Computed values

Calculations on In2Ga2SeTe3 (Fmm2, #42) (+3% (100) biaxial strain, out-of-plane dimension fixed) with r2SCAN+rVV10 yield a directional harmonic mean hole mass ⟨1/mh*⟩⁻¹ of 0.436 m_0.

Calculations on TiRuNi2Si8 (Cmmm, #65) (P = 12 GPa) with PBE yield a computed energy gap of 0.00 eV.

Calculations on W3MoSe8 (Pmm2) with GFN1-xTB (tight binding) yield a directional harmonic mean hole mass ⟨1/mh*⟩⁻¹ of 0.761 m_0.

Calculations on LaAlH6 (R-3m, #166) with GW (G₀W₀@PBE) yield a computed lowest direct band-gap energy E_dir of 4.613 eV.

Calculations on NaCl-type magnesium selenide with PET-MAD-S 1.6 (machine-learned potential) yield a V/N of 20.5 Å³ per atom.

As measured, unstrained Li2NiW2O8 (P-1) has a volume of 10.34 Å³/atom (diffraction). With PBE, we obtain for Li2NiW2O8 (P-1, #2) (-1% (010) biaxial strain) a V/N of 10.5 Å³ per atom.

Calculations on C15 CaPd2 (Fd-3m) (at 3 GPa) with r2SCAN yield a computed energy gap of 0.00 eV.

With PET-OMAD-S (machine-learned potential), we obtain for ZrTi4Nb3N8 (R3m) a G_VRH of 142.1 GPa, a VRH Young's modulus of 362.1 GPa, an elastic constant C11 of 439.3 GPa, an elastic constant C12 of 148.1 GPa, an elastic constant C13 of 206.2 GPa and an elastic constant C33 of 408.1 GPa.

With PBE+D3(BJ), we obtain for B2NP (P-4m2) (remark: without LO-TO splitting) a top zone-centre optical mode of 926 cm⁻¹.

Calculations on Sr2InNbN4 (C2/m, #12) with PET-MAD-S 1.6+D3(BJ) (machine-learned potential) (remark: without LO-TO splitting) yield a top zone-centre optical mode of 639 cm⁻¹.

With PBEsol, we obtain for La2NiCuSb4 (P-4m2, #115) a V/N of 23.8 Å³ per atom.

Calculations on ordered Mg0.75Zn0.25O (R-3m, #166) with MACE-MPA-0 (machine-learned potential) yield a softest optical mode frequency at q = 0 (negative if unstable) of 115.0 cm⁻¹.